First-principles data

1. rhombohedral CHf<sub>2</sub>N (R-3m), -0.5% (0001) biaxial strain: GGA-PBEsol cell length a 3.206 angstrom, cell length c 31.59 angstrom, density ρ 13.57 g cm⁻³, ⟨d<sub>NN</sub>⟩ 2.250 angstrom, minimum first-shell distance around C 2.242 angstrom, largest C–ligand distance in the first coordination shell 2.295 angstrom
2. monoclinic CoSb2 (P21/c), +2.4% uniaxial strain along [100], other dimensions held: GGA-PBEsol theoretical energy gap 0.0 eV; vs measured: unstrained CoSb2 (P21/c): band gap 0.17 eV (thermal gap)
3. trigonal GeSe<sub>6</sub>Sn<sub>2</sub> (P-31m), at 3 GPa: PBE+D3(BJ) cell length a 6.468 angstrom, cell length c 5.645 angstrom, density ρ 6.365 g cm⁻³, ⟨d<sub>NN</sub>⟩ 2.618 angstrom, minimum first-shell distance around Se 2.596 angstrom, largest Se–ligand distance in the first coordination shell 2.695 angstrom
4. rhombohedral Cd<sub>5</sub>Mg<sub>3</sub>Se<sub>2</sub>Te<sub>6</sub> (R3m): PET-OMat-S (machine-learned potential) lowest optical-branch frequency at the BZ center (negative for an imaginary mode) 14.64 cm⁻¹
5. tetragonal N<sub>2</sub>VZr (P4/mmm): revPBE theoretical energy gap 0.0 eV
6. NbSn2SSe5, sheet: GGA-PBEsol DOS within ~0.2 eV of E<sub>F</sub> 0.224 states/eV per atom
7. trigonal In<sub>3</sub>Ni<sub>2</sub> (P-3m1), +2% (0001) biaxial strain: GGA-PBEsol (remark: doubtful) strain energy E<sub>s</sub> 8.846 meV per atom
8. Sr2RuSnO6 (I4/m), +4.5% uniaxial strain along [110], other dimensions held: GGA-PBE total magnetic moment per atom 0.2 μB/atom
9. trigonal Al<sub>2</sub>CoNi<sub>2</sub>Ti (P3m1): r²SCAN DOS within ~0.2 eV of E<sub>F</sub> 0.746 states/eV per atom
10. cubic aluminium antimonide (AlSb) (F-43m): GGA-PBE (remark: doubtful: it includes the strain energy of another functional's geometry) heat of formation -0.2 eV/atom; vs measured: formation enthalpy -50.4 kJ/mol (298 K, tabulated standard enthalpy)
11. MnCoNi2 (Pmmm), -0.5% uniaxial strain along [100]: GGA-PBEsol largest Co–ligand distance in the first coordination shell 2.469 angstrom, avg. transverse strain ε<sub>T</sub> 0.123 %
12. monoclinic titanium orthosilicate (TiSiO<sub>4</sub>) (P2), +1.5% (100) biaxial strain: rigid-ion Morse (force field) average volume per atom 16 Å^3/atom